monoclinic Fe3Co2Ni7 (#5), +2% biaxial strain in the (001) plane by DFT-r2SCAN => volume 11 A^3/atom
orthorhombic C6H18AlCl3N2 (#62) by r2SCAN+D3(BJ) => volume 10 A^3/atom [experimental value: volume = 10.38 Å³/atom (203 K, diffraction)]
monoclinic Y2GaAlN4 (#12), -0.5% uniaxial strain along [010] by DFT-PBEsol => volume 12 A^3/atom
monoclinic AlGa3P2As2 (#8), at 3 GPa by DFT-PBEsol => volume 21 A^3/atom
orthorhombic NbWCu2Rh2 (#44) by SevenNet-l3i5 (machine-learned potential) => volume 14 A^3/atom
tetragonal Zr4NiGa (#124), at 6 GPa by DFT-r2SCAN => volume 19 A^3/atom
hexagonal Ni2Al3 (#194), at 6 GPa by DFT-r2SCAN => volume 14 A^3/atom
monoclinic NaAgMnTe2 (#8), at 1 GPa by DFT-PBEsol => volume 25 A^3/atom
tetragonal perovskite strontium hafnium oxide, +0.75% uniaxial strain along [110] by DFT (LDA) => volume 13 A^3/atom
tetragonal Hf2CoIn (#123) by DFT-r2SCAN => volume 19 A^3/atom
tetragonal Au4Zn5 (#139) by PET-OMat-S (machine-learned potential) => volume 16 A^3/atom
y-YPS, -1% biaxial strain in the (010) plane by MACE-MPA-0 (machine-learned potential) => volume 13 A^3/atom [experimental value: unstrained Y2Si2O7 (P21/m): volume = 12.79 Å³/atom (diffraction)]
rhombohedral CdSiCl6 (#148) by DFT-HSE06 => volume 23 A^3/atom
body-centered cubic zirconium by DFT-HSE06 => volume 23 A^3/atom [experimental value: volume = 23.72 Å³/atom (diffraction)]
W (Fm-3m) by vdW-DF3-opt1 => volume 16 A^3/atom [experimental value: W (Im-3m): volume = 15.85 Å³/atom (diffraction)]
orthorhombic CsTlAg2Br4 (#23) by DFT-HSE06 => volume 38 A^3/atom